Calculated properties

Ir8 Ni1 (I4/mmm, no. 139), under biaxial strain of -1% in the (110) plane
functional: DFT (PBEsol)
cell volume per atom: 13.6 Å^3/atom

Ca1 Cl6 Mn1 (R-3, no. 148)
functional: r2SCAN meta-GGA
remark: doubtful
hole effective mass (harmonic mean over directions): 4.556 m0

Mo4 Sn1 V1 (Cmmm, no. 65)
functional: optB88-vdW
N(E) within ~0.2 eV of E_F: 1.019 states/eV per atom

Sr4Cr3O10 (I4/mmm)
functional: r2SCAN meta-GGA
remark: not the ground state; doubtful: the cell may not be fully relaxed
N(E) within ~0.4 eV of E_F: 0.435 states/eV per atom
highest spin magnetic moment among all atomic sites: 2.133 Bohr magnetons

YB2C2 (P4/mbm)
functional: revTPSS
remark: doubtful: it includes the strain energy of another functional's geometry
E_f: -0.56 eV per atom

CsCl-type CoGa, 5 GPa
functional: HSE06 hybrid DFT
cell volume per atom: 11.2 Å^3/atom
lab value: CoGa (Pm-3m) at ambient pressure: volume = 11.98 Å³/atom (diffraction)

Se3 Sn2 Zn1 (I4/mmm, no. 139)
functional: DFT (PBEsol)
elastic stiffness c33: 109.1 GPa
elastic stiffness c44: 2.86 GPa
ν_VRH: 0.357

Ba2TlSbO6 (Fm-3m)
functional: r2SCAN meta-GGA
unit-cell edge length a: 8.424 Å
density: 7.742 g/cm³
mean nearest-neighbor separation: 2.209 Å

K2LiYb3S6 (C2/m)
functional: DFT (PBEsol)
remark: doubtful: a missing or small moment may come from starting with too little spin, or none
N(E) within ~0.4 eV of E_F: 3.102 states/eV per atom

Mn3 Se2 Te4 Zn3 (P3m1, no. 156)
functional: HSE06 hybrid DFT
highest spin magnetic moment among all atomic sites: 4.508 Bohr magnetons

Ca2 Cl3 Cs2 F1 H2 (Cmme, no. 67)
functional: TM
remark: doubtful
hole effective mass (harmonic mean over directions): 3.082 m0

Cl6 In1 Sc1 (C2, no. 5)
functional: r²SCAN+D3(BJ)
polycrystalline shear modulus in the Voigt-Reuss-Hill approximation: 9.00 GPa
Young's modulus (Voigt–Reuss–Hill average): 22.82 GPa
ν_VRH: 0.267

Cu1 P2 Si1 (I-42d, no. 122)
functional: r2SCAN meta-GGA
density: 3.605 g/cm³
mean nearest-neighbor separation: 2.256 Å
unit-cell edge length a: 5.258 Å
lattice parameter c: 10.24 Å
average distance from the Cu site to its 4 nearest neighbors: 2.255 Å

C7H6Cl4N2O2 (Cc), at 4 GPa
functional: r²SCAN+D3(BJ)
cell volume per atom: 10.9 Å^3/atom
lab value: C7H6Cl4N2O2 (Cc) at ambient pressure: volume = 13.28 Å³/atom (295 K, diffraction)

S2 Sn1 Zn1 (P-3m1, no. 164)
functional: DFT (PBEsol)
calculated VBM–CBM gap: 0.00 eV

Cd1 Cs4 Ge2 Zn1 (C2/m, no. 12)
functional: r2SCAN meta-GGA
hole effective mass (harmonic mean over directions): 0.642 m0

B1 Mn2 Ta1 (Cmcm, no. 63)
functional: r2SCAN meta-GGA
E_f: -0.30 eV per atom

Ge5Se7 (C2/m), +3% uniaxial strain along [100], other dimensions held
functional: DFT (PBEsol)
strain energy E_s: 3.099 meV/atom
tension-positive uniaxial stress: 1.687 GPa

MnNiSeS (Pmm2), +1% uniaxial strain along [010]
functional: rev-vdW-DF2
cell volume per atom: 17.2 Å^3/atom

Ba3 O9 Rh2 Sr1 (P-3m1, no. 164), 6 GPa
functional: r2SCAN meta-GGA
magnetization M: 0.27 μB per atom

Ge2STe (R3m), -1.5% biaxial strain in the (0001) plane
functional: optB88-vdW
lowest zone-centre optic mode frequency (negative when imaginary): 61.69 cm⁻¹

Fe6 Si1 Sn1 (P4/mmm, no. 123), +3.6% axial strain in the [110] direction
functional: r2SCAN meta-GGA
magnetization M: 1.72 μB per atom

Fe1 Mn1 Ni9 Pt1 (P4mm, no. 99)
functional: SevenNet-l3i5 (machine-learned potential)
incompressibility: 199 GPa

In3 K1 P2 Te2 (P-4m2, no. 115)
functional: SevenNet-l3i5 (machine-learned potential)
lowest zone-centre optic mode frequency (negative when imaginary): 30.82 cm⁻¹